Calculated properties

| crystal | space group | case | experiment | functional | remark | theoretical band gap [eV] |
|---|---|---|---|---|---|---|
| NbGe$_2$ | No. 139 | - | NbGe2 (CrSi2 type, P6222): band gap = 0 eV (metallic, no gap) | HISS+SOC | - | 0.00 |
| MgSnS3 | Pnma | - | - | DFT-HSE06 | - | 1.37 |
| PdGeTe | No. 216 | - | - | AM05 | - | 0.00 |
| MgTe | No. 59 | - | MgTe (zincblende, F-43m): band gap = 3.4 eV (direct, low temperature) | DFT-PBEsol | - | 2.28 |
| BaO$_2$ | No. 71 | - | - | r²SCAN+D4 | - | 2.57 |
| Mg$_2$Ta$_2$O$_7$ | No. 12 | - | - | SCAN+rVV10 | - | 4.35 |
| Ga$_4$AlN$_3$Sb$_2$ | No. 160 | - | - | HISS | - | 0.00 |
| CaNi$_4$O$_8$ | No. 166 | (0001) plane strained biaxially by +1.5%, remaining dimensions unchanged | - | DFT (LDA) | - | 0.00 |
| Mg$_2$NiN$_2$ | No. 12 | biaxially strained by -1.5% in the (001) plane | - | DFT-HSE06 | doubtful | 0.93 |
| SnSe | Fmm2 | at 3 GPa | SnSe (B29, Pnma) at ambient pressure: band gap = 0.88 eV | DFT-HSE06 | - | 0.00 |
| Cs$_5$AgCl$_4$ | No. 139 | - | - | DFT-r2SCAN | - | 1.68 |
| CuNiSn | No. 131 | - | - | DFT-HSE06 | - | 0.00 |
| MoRhCu2 | P4/mmm | on the lattice of TiRhCu2 | - | HISS | - | 0.00 |
| BaBeSiO$_4$ | No. 8 | - | - | DFT-HSE06 | - | 6.32 |
| YInO3 | Pnma | +1.6% biaxial strain in the (010) plane, other dimensions held | unstrained YInO3 (P63cm): band gap = 3.8 eV (powder, diffuse reflectance edge) | DFT-r2SCAN | - | 3.21 |
| HfTiCu$_4$Al$_2$ | No. 187 | - | - | r²SCAN+SOC | - | 0.00 |